First-principles data

Ga₃Nb₄Ta in I4/mcm, #140
functional: r2SCAN
volume per atom: 16.8 Å3/atom

C₂₆H₃₆N₂O₁₀Zn in C2, #5
functional: r²SCAN+rVV10
volume per atom: 9.0 Å3/atom

Ba2N2I in C2/c
functional: r²SCAN+rVV10
volume per atom: 26.7 Å3/atom

Ba3Bi2CdO9 in P-3m1
functional: r2SCAN
volume per atom: 15.7 Å3/atom

MnO₆PaTi in C2/c, #15
functional: r²SCAN+U
volume per atom: 12.2 Å3/atom

Al₄Cu₃Y₂Zn in P4̄m2, #115
functional: r2SCAN
volume per atom: 17.4 Å3/atom

LaO₁₁Ta₃Ti in C2, #5
functional: r2SCAN
volume per atom: 12.9 Å3/atom

CeO₁₀Pu₄ in I4/mmm, #139
functional: r2SCAN
volume per atom: 13.2 Å3/atom

CaRhSr in Pmma, #51
functional: r2SCAN
volume per atom: 28.6 Å3/atom

BeNaO₄V in I4̄, #82
functional: r2SCAN
volume per atom: 12.8 Å3/atom

Ba₂MgS₆U in P2₁/c, #14
functional: r²SCAN+rVV10
volume per atom: 25.2 Å3/atom

CaEuPd4Tl2 in P-6m2
functional: r2SCAN
volume per atom: 21.4 Å3/atom

HfZr7 in Immm
functional: r2SCAN
volume per atom: 23.1 Å3/atom

AlCoSc in Pnma, #62
functional: r2SCAN
volume per atom: 16.0 Å3/atom

In₂NiPd₉ in P4/mmm, #123
functional: r2SCAN
volume per atom: 15.3 Å3/atom

Ag₅GaZn₆ in Immm, #71
functional: r2SCAN
volume per atom: 15.5 Å3/atom

Nb₄Ta₃Zr in P4/mmm, #123
functional: r2SCAN
volume per atom: 18.6 Å3/atom

AlBaCl₅ in C2/c, #15
functional: r²SCAN+rVV10
volume per atom: 34.9 Å3/atom

Ag2Ga2GeO6 in C2/m
functional: r2SCAN
volume per atom: 12.6 Å3/atom

CsKSeSiTe₂ in C2/m, #12
functional: r²SCAN+rVV10
volume per atom: 38.4 Å3/atom

Cs2LaPuS4 in P2/m
functional: r²SCAN+rVV10
volume per atom: 31.3 Å3/atom

Bi5Sb3 in Cm
functional: r²SCAN+rVV10
volume per atom: 33.9 Å3/atom

Na₆O₆RbSb in R3̄m, #166
functional: r2SCAN
volume per atom: 13.9 Å3/atom

RbLiB2Cl8 in R-3
functional: r2SCAN
volume per atom: 23.1 Å3/atom

Cl₈CsLiTl₂ in R32, #155
functional: r²SCAN+rVV10
volume per atom: 28.7 Å3/atom

Rb4Hf3S14 in C2/c
functional: r²SCAN+rVV10
volume per atom: 26.1 Å3/atom
observed: volume 26.11 Å³/atom (153 K, diffraction)

Ca₂CeH₈ in Immm, #71
functional: r2SCAN
volume per atom: 10.2 Å3/atom

Fe2CrBr8 in Cm
functional: r²SCAN+U+rVV10
volume per atom: 29.3 Å3/atom

Mg₂Sc₁₃ in P1̄, #2
functional: r2SCAN
volume per atom: 24.6 Å3/atom

K₂NpO₆Pt in I4/mmm, #139
functional: r2SCAN
volume per atom: 16.0 Å3/atom

AgGaMg₁₄ in Amm2, #38
functional: r2SCAN
volume per atom: 21.5 Å3/atom

C₁₀H₁₀N₄NiS₄ in C2/c, #15
functional: r²SCAN+rVV10
volume per atom: 12.3 Å3/atom